First-principles data

Task: estimate the DFT-PBE result for tetragonal BiNb2Ge2Sb [P4mm].
Answer: volume 20.4 Å³ per atom

Q: What does DFT-r2SCAN give for Sn3Si5 [P-43m]?
A: The volume is 25.3 Å³ per atom.

Q: What does DFT-PBEsol give for monoclinic Pb3Si3N8 [C2]?
A: The volume is 12.9 Å³ per atom.

Q: What does DFT (LDA) give for cubic BaTiO3 [Pm-3m]?
A: The volume is 12.3 Å³ per atom.
Experimentally, BaTiO3 (Pm-3m) has a volume of 12.87 Å³/atom (diffraction).

Q: What does PET-OMAD-S (machine-learned potential) give for NbMo [Cmmm]?
A: The volume is 16.3 Å³ per atom.

Task: estimate the DFT (LDA) result for Pb2SeTe [R-3m].
Answer: volume 29.5 Å³ per atom

Q: What does rev-vdW-DF2 give for hexagonal lead bromide [P63mc]?
A: The volume is 35.6 Å³ per atom.
When PbBr2 (Pnma) is measured, the volume is 30.34 Å³/atom (diffraction).

Q: What does PET-MAD-S 1.6+D3(BJ) (machine-learned potential) give for monoclinic Hf2TiS6 (hafnium titanium sulfide) [C2/m]?
A: The volume is 21.3 Å³ per atom.

Task: estimate the DFT-PBEsol result for monoclinic In2GaSb3 (indium gallium antimonide) [Pm].
Answer: volume 32.6 Å³ per atom

Q: What does PET-OMat-S (machine-learned potential) give for rhombohedral Ti-W compound TiW4 [R-3m]?
A: The volume is 16.1 Å³ per atom.

Q: What does PET-OMat-S (machine-learned potential) give for orthorhombic RbTlTe (rubidium thallium telluride) [Pnma]?
A: The volume is 45.3 Å³ per atom.

Q: What does DFT-r2SCAN give for monoclinic SnGeC2Si8 [Cm]?
A: The volume is 17.6 Å³ per atom.

Task: estimate the DFT-PBE result for monoclinic Ti2N2O [Cc].
Answer: volume 10.6 Å³ per atom

Q: What does rev-vdW-DF2 give for S [P3121]?
A: The volume is 23.9 Å³ per atom.
Experimentally, S (Fddd) has a volume of 25.76 Å³/atom (298 K, diffraction).

Task: estimate the DFT-PBE result for ε-dititanium nitride [P42/mnm].
Answer: volume 12.4 Å³ per atom
In the lab, it shows a volume of 12.37 Å³/atom (diffraction).

Q: What does DFT-PBEsol give for K2CdZnBi2 [P-6m2]?
A: The volume is 34.8 Å³ per atom.